DFT results

Measurements on MoCl5 (C2/m) find a volume of 25.90 Å³/atom (diffraction). Calculations on MoCl5 (Pnna) with r²SCAN+U+rVV10 yield an average volume per atom of 24.7 A^3/atom.
Calculations on Fe4Ta7Si2C7 (I4/mmm, #139) with r2SCAN meta-GGA yield an average volume per atom of 11.4 A^3/atom.
With r2SCAN meta-GGA, we obtain for RuSr8Si (P4/nmm, #129) an average volume per atom of 47.0 A^3/atom.
Calculations on BiTl2Li4Sb (P4/mmm, #123) with DFT (PBE) yield an average volume per atom of 22.6 A^3/atom.
Calculations on Li2ScNbSn2 (P-3m1) with r2SCAN meta-GGA yield an average volume per atom of 18.5 A^3/atom.
Calculations on NiLiB (P6_222, #180) with DFT (PBE) yield an average volume per atom of 9.9 A^3/atom.
Calculations on RhPtO4 (I4_1md, #109) with r2SCAN meta-GGA yield an average volume per atom of 10.6 A^3/atom.
Experimentally, Ru3ThB2 (P6/mmm) has a volume of 13.54 Å³/atom (diffraction). With r2SCAN meta-GGA, we obtain for Ru3ThB2 (P6/mmm, #191) (no spin) an average volume per atom of 13.5 A^3/atom.
Calculations on NaMgCN5 (P2_1/m, #11) with r2SCAN meta-GGA yield an average volume per atom of 12.0 A^3/atom.
Calculations on Mg3Dy2Ge3 (P6_3/mmc, #194) with r2SCAN meta-GGA yield an average volume per atom of 22.4 A^3/atom.
With HSE06 hybrid DFT, we obtain for Cu3BS3 (P63) an average volume per atom of 16.3 A^3/atom.
With r²SCAN+U, we obtain for Fe3F8 (Amm2) an average volume per atom of 14.2 A^3/atom.
Calculations on KCoCl3 (Pnma) with r²SCAN+U+rVV10 yield an average volume per atom of 22.6 A^3/atom.
With DFT (PBE), we obtain for Mg3La5 (Cmmm, #65) an average volume per atom of 32.8 A^3/atom.
With r²SCAN+D4, we obtain for C4H6S6 (C2, #5) an average volume per atom of 16.2 A^3/atom.
With r2SCAN meta-GGA, we obtain for ZrGeSb (P4/nmm) an average volume per atom of 21.2 A^3/atom.
Calculations on OsRbCl6 (F-43m, #216) with r²SCAN+rVV10 yield an average volume per atom of 29.2 A^3/atom.
Calculations on UScTe3 (Cmcm, #63) with DFT (PBE) yield an average volume per atom of 29.9 A^3/atom.
With r2SCAN meta-GGA, we obtain for ScLiCs2Br6 (Fm-3m, #225) an average volume per atom of 32.1 A^3/atom.
Calculations on Ga2ZnNi5 (Pmm2, #25) with r2SCAN meta-GGA yield an average volume per atom of 11.4 A^3/atom.
With r2SCAN meta-GGA, we obtain for NbInTe2 (P-6m2, #187) an average volume per atom of 29.2 A^3/atom.
With r²SCAN+rVV10, we obtain for PtSeCl (C2/m) an average volume per atom of 23.6 A^3/atom.
With r2SCAN meta-GGA, we obtain for Tl2MnSiSe4 (I-42m) an average volume per atom of 26.8 A^3/atom.
With r²SCAN+rVV10, we obtain for MgMoO6Se (P2_1, #4) an average volume per atom of 12.3 A^3/atom.